- trigonal Cd1 Hg1 S2 (P3m1): GGA-PBEsol density 6.216 g/cm³, mean nearest-neighbour distance 2.537 Å, a-axis lattice constant 4.148 Å, unit-cell edge length c 13.52 Å, average distance from the Hg site to its 4 nearest neighbors 2.546 Å
- orthorhombic Mg1 O6 Si2 Zn1 (Pmc2₁): GGA-PBE density 4.737 g/cm³, mean nearest-neighbour distance 1.850 Å, a-axis lattice constant 7.034 Å, lattice parameter b 4.855 Å, unit-cell edge length c 4.965 Å, average distance from the Si site to its 6 nearest neighbors 1.819 Å
- Hf2RuNi (Cmmm): GGA-PBE density 12.91 g/cm³, mean nearest-neighbour distance 2.746 Å
- LuFeBC (P4mm): GGA-PBEsol density 9.380 g/cm³, mean nearest-neighbour distance 1.875 Å, a-axis lattice constant 3.432 Å, unit-cell edge length c 7.624 Å, mean distance between the Lu site and its first-shell neighbors 2.617 Å
- trigonal Al1 Ga2 N3 (P3̄m1): GGA-PBE density 6.197 g/cm³, mean nearest-neighbour distance 2.091 Å, a-axis lattice constant 2.974 Å, unit-cell edge length c 7.292 Å, average distance from the Ga site to its 6 nearest neighbors 2.124 Å
- trigonal Ga3 Ni2 (P3̄m1): GGA-PBE density 7.661 g/cm³, mean nearest-neighbour distance 2.453 Å, a-axis lattice constant 4.072 Å, unit-cell edge length c 4.930 Å, mean distance between the Ga site and its first-shell neighbors 2.647 Å; vs lab value: a = 4.054, c = 4.882 Å (β', trigonal or hexagonal)
- trigonal Au4 In2 Pd3 Sb3 (P3m1): GGA-PBE density 9.936 g/cm³, mean nearest-neighbour distance 2.743 Å, a-axis lattice constant 4.252 Å, unit-cell edge length c 18.17 Å, mean distance between the In site and its first-shell neighbors 2.957 Å
- tetragonal K1 O6 Sc1 Ti2 (I4̄2m): GGA-PBEsol density 4.227 g/cm³, mean nearest-neighbour distance 2.036 Å, a-axis lattice constant 5.278 Å, unit-cell edge length c 7.779 Å, average distance from the Sc site to its 12 nearest neighbors 2.680 Å
- tetragonal Ti1 W4 (I4/m): GGA-PBE density 16.19 g/cm³, mean nearest-neighbour distance 2.741 Å, a-axis lattice constant 7.119 Å, unit-cell edge length c 3.170 Å, average distance from the Ti site to its 8 nearest neighbors 2.772 Å
- rhombohedral Ga1 In1 La2 O6 (R3̄): GGA-PBE density 6.971 g/cm³, mean nearest-neighbour distance 2.103 Å, a-axis lattice constant 5.788 Å, unit-cell edge length c 13.75 Å, average distance from the In site to its 6 nearest neighbors 2.169 Å
- tetragonal Ir1 Mn6 N2 Pt1 (P4/mmm): GGA-PBE (remark: doubtful) density 10.43 g/cm³, mean nearest-neighbour distance 2.102 Å, a-axis lattice constant 3.907 Å, unit-cell edge length c 7.770 Å, average distance from the Ir site to its 12 nearest neighbors 2.699 Å
- trigonal Hf1 S3 Se3 Sn2 (P3m1): PBE+D3(BJ) density 5.819 g/cm³, mean nearest-neighbour distance 2.620 Å, a-axis lattice constant 3.721 Å, unit-cell edge length c 17.83 Å, average distance from the Hf site to its 6 nearest neighbors 2.618 Å
- rhombohedral Mn1 Mo3 Nb1 Ta1 (R3m): GGA-PBE density 10.46 g/cm³, mean nearest-neighbour distance 2.730 Å, a-axis lattice constant 5.173 Å, unit-cell edge length c 12.67 Å, average distance from the Mo site to its 6 nearest neighbors 2.586 Å
- tetragonal Mg1 Na1 Sb1 (P4/nmm): GGA-PBE density 3.361 g/cm³, mean nearest-neighbour distance 3.010 Å, a-axis lattice constant 4.656 Å, unit-cell edge length c 7.705 Å, average distance from the Na site to its 9 nearest neighbors 3.486 Å; vs lab value: a = 4.653, c = 7.64 Å (diffraction)
- monoclinic Al1 O7 Sc1 Si2 (C2): GGA-PBE density 3.373 g/cm³, mean nearest-neighbour distance 1.706 Å, a-axis lattice constant 6.345 Å, lattice parameter b 8.227 Å, unit-cell edge length c 4.634 Å, cell angle beta (conventional cell) 102.2 °
- Sr2HfPbO6 (P4/mmm): GGA-PBEsol density 7.561 g/cm³, mean nearest-neighbour distance 2.237 Å, a-axis lattice constant 4.167 Å, unit-cell edge length c 8.308 Å, average distance from the Pb site to its 6 nearest neighbors 2.096 Å
- cubic Ge1 Sn7 (P4̄3m), biaxial ε∥ = -1.5%, (110) plane: GGA-PBE density 5.449 g/cm³, mean nearest-neighbour distance 2.767 Å, shortest Sn–neighbor distance in the first coordination shell 2.715 Å, largest Sn–ligand distance in the first coordination shell 2.860 Å, strain perpendicular to the (110) plane 1.046 %
- rhombohedral F4 Pb1 Sr1 (R3̄m): GGA-PBEsol density 6.211 g/cm³, mean nearest-neighbour distance 2.506 Å, a-axis lattice constant 4.126 Å
- BAl2N3 (P3m1): GGA-PBEsol density 3.291 g/cm³, mean nearest-neighbour distance 1.722 Å, a-axis lattice constant 2.940 Å, unit-cell edge length c 7.202 Å, average distance from the B site to its 4 nearest neighbors 1.712 Å
- cubic C1 Mn3 Sn1 (Pm3̄m), biaxial ε∥ = -2%, (001) plane: GGA-PBE density 8.544 g/cm³, mean nearest-neighbour distance 2.079 Å, shortest Mn–neighbor distance in the first coordination shell 1.909 Å, largest Mn–ligand distance in the first coordination shell 1.971 Å, strain perpendicular to the (001) plane 1.207 %
- orthorhombic zinc germanium dinitride: GGA-PBEsol density 6.085 g/cm³, mean nearest-neighbour distance 1.899 Å, a-axis lattice constant 5.447 Å, lattice parameter b 6.412 Å, unit-cell edge length c 5.189 Å, shortest interatomic distance involving Zn 2.020 Å; vs lab value: a = 6.45, b = 5.462, c = 5.193 Å (ordered orthorhombic, wurtzite-derived, powder X-ray diffraction, on the paper's own axes)
- rhombohedral Cd1 Si2 (R3̄m): r²SCAN density 4.619 g/cm³, mean nearest-neighbour distance 2.546 Å, a-axis lattice constant 3.749 Å, unit-cell edge length c 29.87 Å, average distance from the Cd site to its 7 nearest neighbors 2.966 Å
- Mn (Im-3m): GGA-PBEsol density 8.721 g/cm³, mean nearest-neighbour distance 2.386 Å, a-axis lattice constant 2.755 Å, average distance from the Mn site to its 8 nearest neighbors 2.386 Å; vs lab value: Mn (α, body-centered cubic, I-43m): density = 7.44 g/cm³
- monoclinic Mg4 O8 Si1 Zr1 (C2/m): GGA-PBE density 3.705 g/cm³, mean nearest-neighbour distance 1.916 Å, a-axis lattice constant 10.45 Å, lattice parameter b 5.978 Å, unit-cell edge length c 6.057 Å, cell angle beta (conventional cell) 125.3 °
- rhombohedral Al1 Mg2 Mn3 Te8 (R3̄m): GGA-PBEsol density 5.416 g/cm³, mean nearest-neighbour distance 2.743 Å, a-axis lattice constant 8.158 Å, unit-cell edge length c 20.13 Å, average distance from the Te site to its 4 nearest neighbors 2.755 Å
- rhombohedral Ga1 In1 N2 (R3̄m): GGA-PBEsol density 8.035 g/cm³, mean nearest-neighbour distance 2.189 Å, a-axis lattice constant 3.138 Å, unit-cell edge length c 15.45 Å, average distance from the In site to its 6 nearest neighbors 2.296 Å
- LaMg2 (P63/mmc): GGA-PBEsol density 3.803 g/cm³, mean nearest-neighbour distance 3.214 Å, a-axis lattice constant 6.157 Å, unit-cell edge length c 9.976 Å, average distance from the La site to its 16 nearest neighbors 3.639 Å; vs lab value: LaMg2 (Fd-3m): density = 3.677 g/cm³
- trigonal Cu2 Rh1 (P3̄m1): GGA-PBEsol density 10.38 g/cm³, mean nearest-neighbour distance 2.536 Å, a-axis lattice constant 2.605 Å, unit-cell edge length c 6.258 Å, average distance from the Cu site to its 12 nearest neighbors 2.580 Å
- monoclinic Ge1 P8 Si5 (Pm): GGA-PBE density 2.645 g/cm³, mean nearest-neighbour distance 2.253 Å, a-axis lattice constant 9.604 Å, lattice parameter b 3.604 Å, unit-cell edge length c 9.626 Å, cell angle beta (conventional cell) 119.7 °
- monoclinic C1 Si3 (P2₁/m): r²SCAN density 2.640 g/cm³, mean nearest-neighbour distance 1.998 Å, a-axis lattice constant 6.079 Å, lattice parameter b 3.498 Å, unit-cell edge length c 11.39 Å, cell angle beta (conventional cell) 91.35 °
- Sc2Ga2AlN5 (I-4m2): GGA-PBEsol density 4.410 g/cm³, mean nearest-neighbour distance 1.976 Å, a-axis lattice constant 3.260 Å, unit-cell edge length c 23.12 Å, average distance from the Sc site to its 4 nearest neighbors 2.066 Å
- trigonal In1 N2 Sc1 (P3̄m1): GGA-PBEsol density 6.565 g/cm³, mean nearest-neighbour distance 2.272 Å, a-axis lattice constant 3.232 Å, unit-cell edge length c 15.75 Å